DFT results

| formula | symmetry | case | theory | remark | result | observed |
|---|---|---|---|---|---|---|
| yttrium scandium indium nitride (YScInN₃) | #156 | - | PBEsol | - | elastic Debye temperature 579.1 K | - |
| LaAu3SiAl | P2/m | -4.5% uniaxial strain along [100], other dimensions held | PBE | - | computed band gap 0.00 eV | - |
| rock-salt sodium bromide | #225 | - | PBE | - | elastic Debye temperature 207.6 K | Debye temperature = 225 K (measured at about half the Debye temperature) |
| lithium mercury phosphide (LiHgP) | #216 | - | PBE+D3(BJ) | doubtful | shear modulus (Hill average) 32.61 GPa; Young's modulus (Hill average) 82.71 GPa; elastic constant C11 94.94 GPa; elastic constant C12 41.74 GPa; elastic constant C44 37.36 GPa; Poisson's ratio (Hill average) 0.268 | - |
| MgZnO2 | P4/mmm | +1.5% biaxial strain in the (001) plane | WC | - | computed band gap 1.34 eV | MgZnO2 (alloy, P63mc): band gap = 4.5 eV (film) |
| lead titanium vanadium oxide (Pb₂TiVO₆) | #25 | - | PBE | doubtful: it includes the strain energy of another functional's geometry | formation energy -2.02 eV/atom | - |
| Ba₄HfSnZr₂O₁₂ | #123 | - | PBEsol | - | computed smallest direct gap 3.324 eV | - |
| chromium germanide (Cr₃Ge) | #223 | - | PBE | - | formation energy -0.05 eV/atom | - |
| Ti₄CN₃ | #123 | - | PET-OMAD-S (machine-learned potential) | - | bulk modulus 271 GPa | - |
| wurtzite HgTe | P63mc | on the lattice of CdTe | PET-OMat-S (machine-learned potential) | - | bulk modulus 33 GPa | unstrained HgTe (zincblende, F-43m): bulk modulus = 43 GPa |
| HfAu2 | I4/mmm | - | SevenNet-l3i5 (machine-learned potential) | - | volume 18.8 Å³/atom | - |
| lanthanum iron silicide (LaFe₃Si₂) | #191 | - | MACE-MPA-0 (machine-learned potential) | - | volume 15.0 Å³/atom | - |
| VHfCN | #160 | - | WC | doubtful: it includes the strain energy of another functional's geometry | formation energy -1.12 eV/atom | - |
| WMoS₂Se₂ | - | ultrathin sheet | HSE06@PBE | - | computed smallest direct gap 1.990 eV | - |
| titanium(IV) oxide | #181 | -3% biaxial strain in the (0001) plane, other dimensions held | LDA | - | hole mass (harmonic mean over directions) 1.875 m_e; energy relative to the unstrained cell 17.24 meV/atom; mean in-plane stress, positive in tension -4.935 GPa | unstrained TiO2 (anatase, I41/amd): hole mass = 0.8 m_e (298 K) |
| HfTiCN | #160 | on the lattice of HfZrCN | PBEsol | - | resistivity times mean free path, ρλ (in the basal plane) 9.845 10⁻¹⁶ Ω m²; resistivity times mean free path, ρλ (along c) 11.00 10⁻¹⁶ Ω m² | - |
| indium gallium selenide (InGa₃Se₄) | #8 | +1.6% biaxial strain in the (100) plane | HSE06@PBE | - | computed band gap 1.02 eV | - |
| VPtS₂Se₂ | #164 | - | PBE+D3(BJ) | - | lattice constant a 3.496 Å; lattice constant c 10.53 Å; density 6.976 g/cm³; mean distance to the nearest neighbour 2.444 Å | - |
| lithium zirconium tungsten oxide (Li₂ZrWO₆) | #146 | - | vdW-DF-cx | - | computed band gap 3.12 eV | - |
| CuAu-type InGaP₂ | - | on the lattice of InAlP2 | PBE+D3 | - | electron effective mass 0.07 m_e | InGaP2 (alloy, F-43m): electron mass = 0.092 m_e (film, optically detected cyclotron resonance) |
| PbGe2Te3 | P-3m1 | - | WC | - | hole mass (harmonic mean over directions) 0.080 m_e | - |
| Zr3Se | P6322 | - | AM05 | doubtful: it includes the strain energy of another functional's geometry | formation energy -0.44 eV/atom | - |
| thallium bismuth fluoride (Tl₃BiF₆) | #225 | - | SevenNet-l3i5 (machine-learned potential) | - | volume 23.5 Å³/atom | - |
| Sn₂Ge₂SeSTe₂ | #6 | -3% biaxial strain in the (001) plane | LDA | - | mean in-plane stress, positive in tension -2.372 GPa | - |
| hexagonal perovskite caesium magnesium chloride | - | - | PBE | - | volume 30.1 Å³/atom | - |
| indium(II) sulfide | - | ultrathin sheet, +3% biaxial strain in its plane | PBE | - | ionization potential 6.18 eV | - |
| SnSiO₄ | #65 | at 6 GPa | GLLB-SC | - | hole mass (harmonic mean over directions) 1.708 m_e | - |
| scandium zinc aluminum oxide (ScZnAlO₄) | #160 | - | rigid-ion Morse (force field) | - | bulk modulus 201 GPa | - |
| fcc copper | - | at 7.5 GPa | PBEsol | - | density of states within about 0.2 eV of the Fermi level 0.288 states/eV per atom; mean Fermi velocity 11.11 10⁵ m/s; melting point 1707 K | Cu (Fm-3m) at ambient pressure: melting point = 1085 °C (99.9% pure) |
| KNaI2 | R-3m | - | PET-MAD-S 1.6 (machine-learned potential) | - | formation energy -1.72 eV/atom | - |
| magnesium titanium trioxide | #12 | +4.5% biaxial strain in the (001) plane | r2SCAN | - | energy relative to the unstrained cell 29.66 meV/atom; mean in-plane stress, positive in tension 7.362 GPa | - |
| W-Mo compound W₃Mo | #166 | - | EAM (force field) | - | volume 15.9 Å³/atom | - |